We ran GFN1-xTB (tight binding) on AlAs₄Ga₄N [I4̄m2, No. 119] and found that its c44 is 35.60 GPa, its Poisson's ratio (Voigt–Reuss–Hill average) is 0.298, its empirical Vickers hardness estimate is 4.528 GPa, its v_L (polycrystal) is 4.601 km/s, its polycrystalline transverse sound velocity is 2.469 km/s and its Debye temperature Θ_D from the average sound velocity is 297.9 K.

When AlGaO₆Sc₂ [R3, No. 146] is calculated with SevenNet-0+D3(BJ) (machine-learned potential), the c44 is 86.84 GPa, the Poisson's ratio (Voigt–Reuss–Hill average) is 0.307, the v_L (polycrystal) is 8.469 km/s, the polycrystalline transverse sound velocity is 4.467 km/s and the Debye temperature Θ_D from the average sound velocity is 680.1 K.

When BaO₉Sr₂Ti₃ [P3̄m1, No. 164] is calculated with SevenNet-0 (machine-learned potential), the c44 is 95.92 GPa, the Poisson's ratio (Voigt–Reuss–Hill average) is 0.250, the v_L (polycrystal) is 7.465 km/s, the polycrystalline transverse sound velocity is 4.308 km/s and the Debye temperature Θ_D from the average sound velocity is 612.5 K.

We ran MACE-MPA-0 (machine-learned potential) on Nb2Al3Co3 [P-4m2] and found that its c44 is 75.31 GPa and its Poisson's ratio (Voigt–Reuss–Hill average) is 0.364.

When RuCo2PdSi8 [P4/mmm] is calculated with MACE-MPA-0 (machine-learned potential), the c44 is 69.74 GPa, the Poisson's ratio (Voigt–Reuss–Hill average) is 0.387, the v_L (polycrystal) is 6.402 km/s, the polycrystalline transverse sound velocity is 2.753 km/s and the Debye temperature Θ_D from the average sound velocity is 382.8 K.

We ran MEAM (force field) on Co₆FeMn [P4/mmm, No. 123] and found that its c44 is 103.1 GPa, its Poisson's ratio (Voigt–Reuss–Hill average) is 0.329, its v_L (polycrystal) is 5.950 km/s, its polycrystalline transverse sound velocity is 3.006 km/s and its Debye temperature Θ_D from the average sound velocity is 447.9 K.

We ran PET-MAD-S 1.6 (machine-learned potential) on BiInPt₆ [P4/mmm, No. 123] and found that its c44 is 70.35 GPa, its Poisson's ratio (Voigt–Reuss–Hill average) is 0.352, its v_L (polycrystal) is 3.728 km/s, its polycrystalline transverse sound velocity is 1.780 km/s and its Debye temperature Θ_D from the average sound velocity is 232.1 K.

Experimentally, HgTe (F-43m) has a Poisson's ratio of 0.344 (isotropic average of measured elastic constants), a longitudinal speed of sound of 2.76 km/s (298 K) and a Debye temperature of 147.5 K (calorimetric, limit T to 0 K). We ran r2SCAN on HgTe [P3221] and found that its c44 is 15.00 GPa, its Poisson's ratio (Voigt–Reuss–Hill average) is 0.216, its v_L (polycrystal) is 1.813 km/s, its polycrystalline transverse sound velocity is 1.091 km/s and its Debye temperature Θ_D from the average sound velocity is 112.4 K.

We ran MACE-MPA-0 (machine-learned potential) on AgCuS₄Tl₂ [I4̄, No. 82] and found that its c44 is 20.61 GPa, its Poisson's ratio (Voigt–Reuss–Hill average) is 0.364, its v_L (polycrystal) is 3.330 km/s, its polycrystalline transverse sound velocity is 1.540 km/s and its Debye temperature Θ_D from the average sound velocity is 177.6 K.

We ran PET-OMat-S (machine-learned potential) on MnVAsSb [P3m1] and found that its c44 is 90.32 GPa, its Poisson's ratio (Voigt–Reuss–Hill average) is 0.266, its v_L (polycrystal) is 4.113 km/s, its polycrystalline transverse sound velocity is 2.323 km/s and its Debye temperature Θ_D from the average sound velocity is 293.0 K.

We ran PET-OMat-S (machine-learned potential) on CoCuNi₂ [P6̄m2, No. 187] and found that its c44 is 59.79 GPa, its Poisson's ratio (Voigt–Reuss–Hill average) is 0.314, its v_L (polycrystal) is 5.608 km/s, its polycrystalline transverse sound velocity is 2.919 km/s and its Debye temperature Θ_D from the average sound velocity is 436.7 K.

When IrCoNiSi6 [I4mm] is calculated with PET-OMat-S (machine-learned potential), the c44 is 56.88 GPa, the Poisson's ratio (Voigt–Reuss–Hill average) is 0.365, the v_L (polycrystal) is 5.835 km/s, the polycrystalline transverse sound velocity is 2.690 km/s and the Debye temperature Θ_D from the average sound velocity is 375.6 K.

When PdInSn [P3m1] is calculated with PET-OMat-S (machine-learned potential), the c44 is 17.28 GPa, the Poisson's ratio (Voigt–Reuss–Hill average) is 0.343, the v_L (polycrystal) is 3.325 km/s, the polycrystalline transverse sound velocity is 1.625 km/s and the Debye temperature Θ_D from the average sound velocity is 193.4 K.

We ran SevenNet-l3i5 (machine-learned potential) on ordered Ga₀.₅In₁.₅O₃ [R3̄, No. 148] and found that its c44 is 45.96 GPa, its Poisson's ratio (Voigt–Reuss–Hill average) is 0.296, its v_L (polycrystal) is 5.514 km/s, its polycrystalline transverse sound velocity is 2.968 km/s and its Debye temperature Θ_D from the average sound velocity is 420.0 K.

In experiments on Sn3N4 (Fd-3m), the nanoindentation hardness is 13 GPa (polycrystal, load 0.003 N, nanoindentation). We ran PBE on beta-Sn3N4 [P63/m] (remark: doubtful) and found that its c44 is 33.38 GPa, its Poisson's ratio (Voigt–Reuss–Hill average) is 0.355, its empirical Vickers hardness estimate is 5.201 GPa, its v_L (polycrystal) is 5.187 km/s, its polycrystalline transverse sound velocity is 2.458 km/s and its Debye temperature Θ_D from the average sound velocity is 319.3 K.

We ran PET-OMAD-S (machine-learned potential) on TaVWC2 [R3m] and found that its c44 is 114.0 GPa, its Poisson's ratio (Voigt–Reuss–Hill average) is 0.299, its v_L (polycrystal) is 5.811 km/s, its polycrystalline transverse sound velocity is 3.109 km/s and its Debye temperature Θ_D from the average sound velocity is 461.2 K.

When BiNa₂O₁₂Pb₆Sb [R3̄, No. 148] is calculated with SevenNet-l3i5 (machine-learned potential), the c44 is 21.57 GPa, the Poisson's ratio (Voigt–Reuss–Hill average) is 0.354, the v_L (polycrystal) is 3.365 km/s, the polycrystalline transverse sound velocity is 1.600 km/s and the Debye temperature Θ_D from the average sound velocity is 211.7 K.

We ran MACE-MPA-0 (machine-learned potential) on BCaGeP [P4/nmm, No. 129] and found that its c44 is 17.23 GPa.

When B2 LuAu [Pm-3m] is calculated with PBE, the c44 is 40.47 GPa, the Poisson's ratio (Voigt–Reuss–Hill average) is 0.334, the v_L (polycrystal) is 3.193 km/s, the polycrystalline transverse sound velocity is 1.596 km/s and the Debye temperature Θ_D from the average sound velocity is 190.5 K.

We ran PET-OMat-S (machine-learned potential) on AuMnS2 [R-3m] and found that its c44 is 25.00 GPa, its highest zone-center phonon frequency of the computed cell is 410.8 cm^-1, its Poisson's ratio (Voigt–Reuss–Hill average) is 0.319, its v_L (polycrystal) is 4.220 km/s, its polycrystalline transverse sound velocity is 2.177 km/s and its Debye temperature Θ_D from the average sound velocity is 278.0 K.

When β-indium(III) selenide is calculated with PBE+D3(BJ), the c44 is 15.65 GPa and the Poisson's ratio (Voigt–Reuss–Hill average) is 0.274.

When ordered AlP₀.₆As₀.₄ [I4̄m2, No. 119] is calculated with PET-OMAD-S+D3(BJ) (machine-learned potential), the c44 is 51.85 GPa, the Poisson's ratio (Voigt–Reuss–Hill average) is 0.292, the empirical Vickers hardness estimate is 5.891 GPa, the v_L (polycrystal) is 6.647 km/s, the polycrystalline transverse sound velocity is 3.600 km/s and the Debye temperature Θ_D from the average sound velocity is 434.7 K.

When BaHfO₆SnZr [R3m, No. 160] is calculated with MACE-MPA-0 (machine-learned potential), the c44 is 46.87 GPa.

When ordered InAs₀.₅Sb₀.₅ [P4̄m2, No. 115] is calculated with PBE+D3(BJ) (remark: doubtful), the c44 is 26.67 GPa, the Poisson's ratio (Voigt–Reuss–Hill average) is 0.316, the empirical Vickers hardness estimate is 2.961 GPa, the v_L (polycrystal) is 3.627 km/s, the polycrystalline transverse sound velocity is 1.881 km/s and the Debye temperature Θ_D from the average sound velocity is 197.6 K.

We ran PET-OMat-S (machine-learned potential) on Ba₃Mn₄O₁₂Pb [P3̄m1, No. 164] (remark: not the ground state) and found that its c44 is 51.60 GPa.

We ran PET-OMAD-S (machine-learned potential) on CNbSiZr [R3m, No. 160] and found that its c44 is 47.62 GPa, its Poisson's ratio (Voigt–Reuss–Hill average) is 0.340, its v_L (polycrystal) is 6.154 km/s, its polycrystalline transverse sound velocity is 3.030 km/s and its Debye temperature Θ_D from the average sound velocity is 412.9 K.

Experimentally, InN (P63mc) has a Vickers hardness of 11.2 GPa and a Debye temperature of 660 K (calorimetric, fit over narrow temperature range, heat capacity Debye fit). Experimentally, InN (P63mc) has a C44 of 55 GPa (film, grazing-incidence inelastic x-ray scattering). We ran PBEsol+D3(BJ) on indium nitride (InN) (remark: doubtful) and found that its c44 is 41.48 GPa, its Poisson's ratio (Voigt–Reuss–Hill average) is 0.343, its empirical Vickers hardness estimate is 6.917 GPa, its v_L (polycrystal) is 5.274 km/s, its polycrystalline transverse sound velocity is 2.579 km/s and its Debye temperature Θ_D from the average sound velocity is 345.7 K.

We ran SevenNet-l3i5 (machine-learned potential) on ScGaN2 [P3m1] and found that its c44 is 42.60 GPa, its Poisson's ratio (Voigt–Reuss–Hill average) is 0.350, its v_L (polycrystal) is 6.958 km/s, its polycrystalline transverse sound velocity is 3.345 km/s and its Debye temperature Θ_D from the average sound velocity is 473.6 K.

When Al₂InN₄Y [P4̄2m, No. 111] is calculated with PET-OMat-S (machine-learned potential), the c44 is 64.10 GPa, the Poisson's ratio (Voigt–Reuss–Hill average) is 0.322, the v_L (polycrystal) is 6.834 km/s, the polycrystalline transverse sound velocity is 3.504 km/s and the Debye temperature Θ_D from the average sound velocity is 488.9 K.

Measurements on TiN (Fm-3m) find a C44 of 163 GPa (cubic), a Poisson's ratio of 0.222 (ceramic, hot isostatically pressed at 180 MPa, about 99.3% dense, vibrating discs), a longitudinal speed of sound of 9.4 km/s (Brillouin scattering), a transverse speed of sound of 5.72 km/s (Brillouin scattering) and a Debye temperature of 636 K (B1, calorimetric, computed per mole of metal atoms, not per mole of all atoms, low-temperature specific heat). We ran PBE on titanium nitride (TiN) and found that its c44 is 163.0 GPa, its Poisson's ratio (Voigt–Reuss–Hill average) is 0.227, its v_L (polycrystal) is 9.941 km/s, its polycrystalline transverse sound velocity is 5.906 km/s and its Debye temperature Θ_D from the average sound velocity is 915.6 K.

We ran r2SCAN on CdHg₂SeTe₂ [P3m1, No. 156] and found that its c44 is 11.85 GPa, its Poisson's ratio (Voigt–Reuss–Hill average) is 0.357, its v_L (polycrystal) is 2.944 km/s, its polycrystalline transverse sound velocity is 1.386 km/s and its Debye temperature Θ_D from the average sound velocity is 144.4 K.

When In₃P₂Sb [P3m1, No. 156] is calculated with PBE (remark: doubtful), the c44 is 21.89 GPa, the Poisson's ratio (Voigt–Reuss–Hill average) is 0.310, the empirical Vickers hardness estimate is 3.244 GPa, the v_L (polycrystal) is 3.967 km/s, the polycrystalline transverse sound velocity is 2.083 km/s and the Debye temperature Θ_D from the average sound velocity is 224.4 K.